| Crystal | Space group | Case | Theory | Remark | Result | expt. |
|---|---|---|---|---|---|---|
| indium mononitride | P6₃/mmc, hexagonal | - | PBE0 | - | calculated minimum direct band gap 0.579 eV | InN (P63mc): band gap 0.7 eV (photoluminescence) |
| copper monofluoride | P6₃mc, hexagonal | - | AM05 | doubtful: it includes the strain energy of another functional's geometry | energy relative to the I4/mmm phase -82.01 meV/atom | - |
| silver aluminium oxide | R3m, rhombohedral | - | GW (G0W0 from PBE) | - | calculated minimum direct band gap 2.770 eV | - |
| PbSi₃C₆ | R3m, rhombohedral | - | LDA | doubtful: it includes the strain energy of another functional's geometry | heat of formation 1.0 eV atom⁻¹ | - |
| MgCd₂ZnSe₄ | R3m, rhombohedral | - | SevenNet-0 (machine-learned potential) | - | B0 47 GPa | - |
| Sc₂TeSe | R3̄m, rhombohedral | - | GGA-PBEsol | - | crystallographic density Dx 5.586 g/cm3; mean distance to the closest neighbouring atom 2.736 angstrom; lattice constant a 3.947 angstrom; length of lattice vector c 19.59 angstrom; mean distance d_avg of the 6 nearest atoms from the Sc site 2.811 angstrom | - |
| GaAl₆As₇ | R3m, rhombohedral | - | PBE+D3 | doubtful: it includes the strain energy of another functional's geometry | heat of formation -0.5 eV atom⁻¹ | - |
| GaNbC₂ | P6₃mc, hexagonal | - | PET-OMat-S (machine-learned potential) | - | heat of formation 0.3 eV atom⁻¹ | - |
| LaYSc₂O₆ | R32, rhombohedral | - | vdW-DF-C09 | - | hole effective mass mh* harmonically averaged over directions 0.821 m_0 | - |
| strontium titanium trioxide | P4/mbm, tetragonal | - | GGA-PBEsol | - | lattice constant a 5.514 angstrom; length of lattice vector c 3.899 angstrom; crystallographic density Dx 5.141 g/cm3; mean distance to the closest neighbouring atom 2.108 angstrom; closest interatomic contact involving titanium 1.950 angstrom | SrTiO3 (Pm-3m): density 5.13 g/cm³ (specific gravity) |
| HfZrN2 | P4mm | -2% biaxial strain in the (001) plane | GGA-PBEsol | - | (001) out-of-plane strain 0.698 % | - |
| layered perovskite Sr2RuO4 | I4/mmm | -2.4% biaxial strain in the (001) plane | GGA-PBE | - | (001) out-of-plane strain 1.479 % | - |
| TiSeN₂S | I4̄m2, tetragonal | - | PET-MAD-S 1.6 (machine-learned potential) | without LO-TO splitting | highest optical phonon frequency at Γ 611 cm-1 | - |
| La₂Au₄CdGe | R3̄m, rhombohedral | biaxial ε∥ = +2.4%, (101̄0) plane | GGA-PBEsol | - | elastic strain energy 5.386 meV/atom; average in-plane normal stress (+ tensile, − compressive) 1.780 GPa | - |
| Sr₂OsGeO₆ | Fm3̄m, cubic | - | LDA | doubtful: it includes the strain energy of another functional's geometry | heat of formation -2.3 eV atom⁻¹ | - |
| CaNi2As2 | I4/mmm | - | GGA-PBEsol | - | ρλ product along [001] 8.893 10⁻¹⁶ Ω m² | - |
| CuAgCl2 | P4/mmm | on the lattice of NaAgCl2 | GGA-PBEsol | - | mean distance to the closest neighbouring atom 2.745 angstrom; mean distance d_avg of the 6 nearest atoms from the Cu site 2.750 angstrom | - |
| ZrTiSi2 | Pmmm | - | GGA-PBE | - | V/N 16 Å3/atom | - |
| Ti3VAl2C2 | P3m1 | -1% biaxial strain in the (0001) plane | LDA | - | DOS near EF (about ±0.2 eV) 0.408 states/eV per atom | - |
| MnFeCo | I4mm | +1% uniaxial strain along [100] | GGA-PBE | - | net spin moment 2.1 μ_B/atom | - |
| In₃GaSb₂As₂ | R3m, rhombohedral | - | GGA-PBE | - | heat of formation -0.2 eV atom⁻¹ | - |
| Ni₅Ge₃ | C2/c, monoclinic | +1% [001] uniaxial strain | GGA-PBEsol | - | lattice constant a 10.68 angstrom; lattice constant b 6.642 angstrom; length of lattice vector c 6.348 angstrom; crystallographic density Dx 8.818 g/cm3; mean distance to the closest neighbouring atom 2.357 angstrom; shortest center-to-vertex distance in the Ni coordination polyhedron 2.328 angstrom | - |
| CaPb₃I₈ | - | two-dimensional crystal, +1.5% in-plane biaxial strain | HSE06@PBE | - | calculated minimum direct band gap 3.773 eV | - |
| Co3V2Si4 | P-3m1 | - | GGA-PBE | - | DOS near EF (about ±0.2 eV) 0.345 states/eV per atom | - |